First-principles data

| Formula | Symmetry | Method | Remark | Cell volume per atom [Å3/atom] | measured |
|---|---|---|---|---|---|
| Ru3V5 | Cmmm, orthorhombic | r2SCAN meta-GGA | - | 13 | - |
| Hf2PtNiSi2 | R3m | r2SCAN meta-GGA | - | 17 | - |
| fluorite-type H2Np | - | DFT-LDA | not the ground state | 11 | - |
| BrCl3Na4 | Pm-3m, cubic | rev-vdW-DF2 | - | 23 | - |
| Ca2NiPdSr6 | Amm2, orthorhombic | DFT-LDA | - | 37 | - |
| CoFe6NiPd8 | Cmmm, orthorhombic | EAM (force field) | - | 13 | - |
| Hg2S2SeTe3Zn4 | Cm, monoclinic | MACE-MPA-0 (machine-learned potential) | - | 28 | - |
| Fe3Ga | I4/mmm, tetragonal | PET-OMat-S (machine-learned potential) | - | 12 | Fe3Ga (Pm-3m): volume = 12.67 Å³/atom (diffraction) |
| Cu2Si2Zr | I4/mmm, tetragonal | SevenNet-0 (machine-learned potential) | - | 15 | - |
| Hg2SiTe4 | I-42m, tetragonal | HSE06 hybrid DFT | - | 35 | - |
| O2SnSr | Pmmn, orthorhombic | DFT (PBEsol) | - | 20 | - |
| Fe12ZnInGe2 | I4/mmm | r2SCAN meta-GGA | - | 13 | - |
| Cd5HgMg2S8 | Fmm2, orthorhombic | r2SCAN meta-GGA | - | 25 | - |
| Cd3MgS4 | P-4m2, tetragonal | PET-MAD-S 1.6 (machine-learned potential) | - | 25 | - |
| Cd3SeTe4Zn2 | R3m, rhombohedral | HSE06 hybrid DFT | - | 31 | - |
| AlO6Sb2Sc | R3m, rhombohedral | r2SCAN meta-GGA | - | 13 | - |
| N4TiZr3 | I4/mmm, tetragonal | DFT (PBEsol) | - | 11 | - |
| CoGe4Hf2Ni | Pm, monoclinic | SevenNet-l3i5 (machine-learned potential) | - | 16 | - |
| TiRhPtAu | I-4m2 | PET-MAD-S 1.6 (machine-learned potential) | - | 15 | - |
| Nb12S3Se | Fm-3, cubic | SevenNet-l3i5 (machine-learned potential) | - | 17 | - |
| Cu2Sn4Sr3 | C2/m, monoclinic | DFT (PBEsol) | - | 28 | - |
| GeHfS | P4/nmm, tetragonal | PET-OMAD-S (machine-learned potential) | - | 17 | volume = 17.25 Å³/atom (diffraction) |
| Sc4Ir3 | R-3m | PET-OMat-S (machine-learned potential) | - | 19 | - |
| MgIrZn2 | I4/mmm | MACE-MPA-0 (machine-learned potential) | - | 15 | - |
| GeLa3S2 | Immm, orthorhombic | r²SCAN+rVV10 | - | 27 | - |
| Al2Ga2In2N3P3 | Pmm2, orthorhombic | PET-OMat-S (machine-learned potential) | - | 17 | - |
| Ag4Au4Hf | Cm, monoclinic | r2SCAN meta-GGA | - | 18 | - |
| RbNbS3 | Cmc21 | DFT (PBEsol) | - | 25 | - |
| CdSe2TeZn2 | P3m1, trigonal | DFT (PBEsol) | - | 26 | - |
| In2P2Sr | C2/m, monoclinic | PET-MAD-S 1.6 (machine-learned potential) | - | 26 | In2P2Sr (P63/mmc): volume = 25.86 Å³/atom (90 K, diffraction) |
| C4Nb4Ti | I4/m, tetragonal | r2SCAN meta-GGA | - | 12 | - |
| La2PdPt | R-3m, rhombohedral | DFT (PBEsol) | - | 26 | - |